- cadmium hafnium antimonide CdHfSb in P4/nmm, on the lattice of ZnHfSb: r2SCAN (remark: without LO-TO splitting) maximum zone-center phonon frequency (no LO-TO splitting) 208 cm⁻¹
- palladium tin sulfide PdSnS2 in R-3m: PBEsol elastic Debye temperature θD 277.6 K
- niobium iron cobalt silicide NbFeCoSi in F-43m: WC density of states N(E) averaged over approximately EF ± 0.2 eV 0.324 states/eV per atom, average vF 2.568 10⁵ m/s, spin polarization ratio near the Fermi energy 88.07 %, highest spin magnetic moment among all atomic sites 1.102 μB
- tin germanide SnGe3 in Imm2: PET-OMat-S (machine-learned potential) ω_max(Γ) of the simulation cell 250.7 cm⁻¹
- AlGa3N2P2 in Amm2: LDA theoretical bandgap energy 0.00 eV
- CaNbO6Sb in Cm: r2SCAN one-third of the trace of the high-frequency dielectric tensor 3.761, directionally averaged long-wavelength refractive index 1.939
- intermetallic La2Ag3Cu in Cm: PET-OMat-S (machine-learned potential) average volume per atom 23.6 A^3/atom
- OPb2S in Pmc21: r2SCAN+rVV10 (remark: doubtful: the cell and its end members may not have kept one structure) mixing enthalpy with respect to Pbcm PbO and Pbcm PbS 181.6 meV/atom
- PbSSeSn in R3m, +1.6% biaxial strain in the (0001) plane: PBEsol minimum optical phonon frequency ω_min at the Γ point (imaginary modes negative) 13.21 cm⁻¹
- C3N3TaTi5 in P4mm: HSE06 density of states N(E) averaged over approximately EF ± 0.4 eV 0.257 states/eV per atom
- AtH4N in Imm2: PET-MAD-S 1.6 (machine-learned potential) minimum optical phonon frequency ω_min at the Γ point (imaginary modes negative) -83.24 cm⁻¹
- Ca2S2Te2Th in Cmmm: HSE06 (remark: doubtful: it includes the strain energy of another functional's geometry) mixing enthalpy with respect to Cmmm Ca2ThTe4 and Cmmm Ca2ThS4 49.55 meV/atom
- LaNi2As2 in Fmmm: r2SCAN density of states N(E) averaged over approximately EF ± 0.4 eV 0.530 states/eV per atom
- SrPtSb in P63/mmc: PBEsol average volume per atom 26.4 A^3/atom
- calcium ruthenium oxide CaRuO4 in I41/a, -0.5% biaxial strain in the (001) plane: PBEsol (remark: doubtful: the gap is so narrow that the bands may be crossed or inverted) theoretical direct gap Eg,dir 0.242 eV
- gallium aluminum nitride GaAl2N3 in Immm: PBEsol theoretical bandgap energy 2.59 eV [measured: GaAl2N3 (alloy, P63mc): band gap 4.87 eV (film, optical transmittance and reflectance)]
- V3Al in Pm-3n: GAM net magnetization 0.44 μB/atom
- aluminum chloride in R-3, at 6 GPa: r2SCAN+rVV10 average volume per atom 18.7 A^3/atom [measured: AlCl3 (C2/m) at ambient pressure: volume 22.09 Å³/atom (diffraction)]
- Ag2HgSe4Si in Pmn21: HSE06 theoretical bandgap energy 1.06 eV
- ZrMnCoGe in F-43m: PBEsol shear modulus (VRH average) 86.83 GPa, Young's modulus E in the Hill approximation 227.4 GPa, elastic tensor component C11 325.3 GPa, elastic tensor component C12 135.7 GPa, elastic tensor component C44 81.87 GPa, Hill-averaged Poisson ratio 0.309
- cobalt telluride CoTe5 in P2/m, at 1 GPa: HSE06 (remark: doubtful) theoretical bandgap energy 0.00 eV
- TiWAlC in P-3m1: mBEEF average volume per atom 13.2 A^3/atom
- yttrium copper manganese germanide YCuMnGe2 in I-4m2, +0.75% uniaxial strain along [110]: r2SCAN density of states N(E) averaged over approximately EF ± 0.2 eV 0.398 states/eV per atom, spin polarization ratio near the Fermi energy -36.45 %, highest spin magnetic moment among all atomic sites 3.655 μB, energy difference ΔE with respect to the unstrained lattice 0.378 meV/atom, σ (uniaxial, tension positive) 0.967 GPa
- Ba2Ca2OSb2 in I4/mmm: r2SCAN-L average volume per atom 30.1 A^3/atom